HSE06 run on 6H-Ba4Ta2O9 [P6_3/m] finished: volume per atom = 17.7 Å^3/atom; vs experiment: volume 17.83 Å³/atom (diffraction)
r²SCAN run on erbium dialuminide [Fd-3m] finished: volume per atom = 19.6 Å^3/atom